Computed values

With rVV10, we obtain for C6H5FN2 in P-1 (at 4 GPa) a mean atomic volume of 8 A^3/atom.
With DFT-PBEsol, we obtain for LiLuNiPb in #216 (+0.5% (001) biaxial strain) a mean atomic volume of 17 A^3/atom.
Calculations on Ba2WO5 in Pnma (+1.5% biaxial strain in the (001) plane) with DFT-PBEsol yield a mean atomic volume of 15 A^3/atom.
With MS1, we obtain for CaLa<sub>2</sub>O<sub>4</sub> in #227 a mean atomic volume of 19 A^3/atom.
With DFT-PBEsol, we obtain for As<sub>5</sub>Ga<sub>6</sub>P in #8 (-3% (010) biaxial strain) a mean atomic volume of 21 A^3/atom.
Calculations on beta-MoGe2 in I4/mmm (-1.2% biaxial strain in the (100) plane) with PET-OMat-S (machine-learned potential) yield a mean atomic volume of 15 A^3/atom. Experimentally, unstrained MoGe2 (Pnma) has a volume of 15.65 Å³/atom (diffraction).
With DFT-PBEsol, we obtain for Ga<sub>4</sub>GeSe<sub>8</sub>Sn in #160 a mean atomic volume of 24 A^3/atom.
Calculations on Co<sub>3</sub>GeRuSi<sub>3</sub> in #146 with DFT-PBEsol yield a mean atomic volume of 12 A^3/atom.
Calculations on Ag<sub>6</sub>CaGe<sub>2</sub> in #123 (+1% (001) biaxial strain) with DFT-HSE06 yield a mean atomic volume of 20 A^3/atom.
With DFT-PBEsol, we obtain for InF3 in R-3c (+1.5% biaxial strain in the (0001) plane) a mean atomic volume of 15 A^3/atom. As measured, unstrained InF3 (R-3c) has a volume of 15.19 Å³/atom (diffraction).
With HSE06+D3(BJ), we obtain for C14H6Br2O2 in P-1 (at 4 GPa) a mean atomic volume of 10 A^3/atom. In the lab, C14H6Br2O2 (P-1) at ambient pressure shows a volume of 11.91 Å³/atom (100 K, diffraction).
With TPSS, we obtain for Ag<sub>2</sub>As<sub>2</sub>Ba in #139 (+1.6% uniaxial deformation along [001]) a mean atomic volume of 24 A^3/atom. In the lab, unstrained Ag2As2Ba (I4/mmm) shows a volume of 23.02 Å³/atom (295 K, diffraction).